BaSrMnZn2As2O2 [I4mm], (001) biaxial strain, ε = +0.5% / DFT-PBEsol / magnetic moment per atom 0.50 μB/atom
Mn$_2$Ga$_3$ [P4/m, no. 83], spins antiparallel between neighbouring (001) planes / DFT-PBEsol / magnetic moment per atom 0.00 μB/atom
Mg$_2$Mn$_2$S$_3$Se [R$\bar{3}$m, no. 166] / DFT-PBEsol (remark: not the ground state) / magnetic moment per atom 1.17 μB/atom
FeCoO4 [Imm2] / DFT-PBEsol / magnetic moment per atom 0.10 μB/atom
Mn$_2$Zr$_2$CSi$_2$ [I4/mmm, no. 139] / LDA+SOC / magnetic moment per atom 0.23 μB/atom
Pb$_2$TiTaO$_6$ [P4/mmm, no. 123] / DFT (r2SCAN) / magnetic moment per atom 0.09 μB/atom
PuCl3 [P63/mmc] / DFT-PBEsol / magnetic moment per atom 1.25 μB/atom
InMnGaCl$_6$ [P312, no. 149] / hybrid DFT (HSE06) / magnetic moment per atom 0.56 μB/atom
Fe$_2$AgGa$_3$ [P4/mmm, no. 123], in the ferromagnetic phase / DFT-PBEsol / magnetic moment per atom 0.13 μB/atom
La$_3$FeO$_6$ [Cmc2$_1$, no. 36], spins antiparallel between neighbouring (001) planes / DFT-PBEsol / magnetic moment per atom 0.00 μB/atom
Tl$_2$CrF$_6$ [P$\bar{3}$m1, no. 164] / AM05 / magnetic moment per atom 0.22 μB/atom
Sr$_4$TiRuO$_8$ [Cmmm, no. 65] / r2SCAN-L / magnetic moment per atom 0.14 μB/atom
Mn$_2$Au$_5$ [C2/m, no. 12], in the ferromagnetic phase / DFT-PBEsol / magnetic moment per atom 1.19 μB/atom
MnCo$_2$Ge [Fm$\bar{3}$m, no. 225], (001) biaxial strain, ε = +0.8% / TASK / magnetic moment per atom 1.31 μB/atom [measured: unstrained MnCo2Ge (Fm-3m): saturation moment per atom = 1.272 μB (polycrystal, saturation magnetisation from M-H loops at 5 K)]
MoSbF$_6$ [P$\bar{3}$, no. 147] / hybrid DFT (HSE06) (remark: not the ground state; doubtful: the cells may be in different spin or electronic states, so their differences needn't come from the stated change) / magnetic moment per atom 0.29 μB/atom
TiNiSi-type MnCoSi, +2% uniaxial deformation along [010] / PBEsol+SOC / magnetic moment per atom 1.20 μB/atom
MnBi$_2$O$_6$ [P$\bar{3}$1m, no. 162] / hybrid DFT (HSE06) (remark: not the ground state) / magnetic moment per atom 0.35 μB/atom
Cs$_2$MnCl$_5$Br [I4mm, no. 107], ↑↑↓ spin order / DFT (r2SCAN) / magnetic moment per atom 0.11 μB/atom
FeIn$_2$SnO$_6$ [R$\bar{3}$, no. 148], in the ferromagnetic phase / hybrid DFT (HSE06) / magnetic moment per atom 0.40 μB/atom
Rh4NiCu [P3m1] / TM / magnetic moment per atom 0.28 μB/atom
monoclinic nickel tungstate, +1.5% uniaxial deformation along [010] / DFT-PBEsol / magnetic moment per atom 0.33 μB/atom
ZnV$_2$O$_4$ [I4$_1$/amd, no. 141], pressure: 2 GPa / BEEF-vdW / magnetic moment per atom 0.00 μB/atom
VSnS$_2$Se$_2$ [P$\bar{3}$m1, no. 164] / r2SCAN-L / magnetic moment per atom 0.17 μB/atom
MgCoIrSn [F-43m], on the lattice of MgRuIrSn / MS-B86bl / magnetic moment per atom 0.28 μB/atom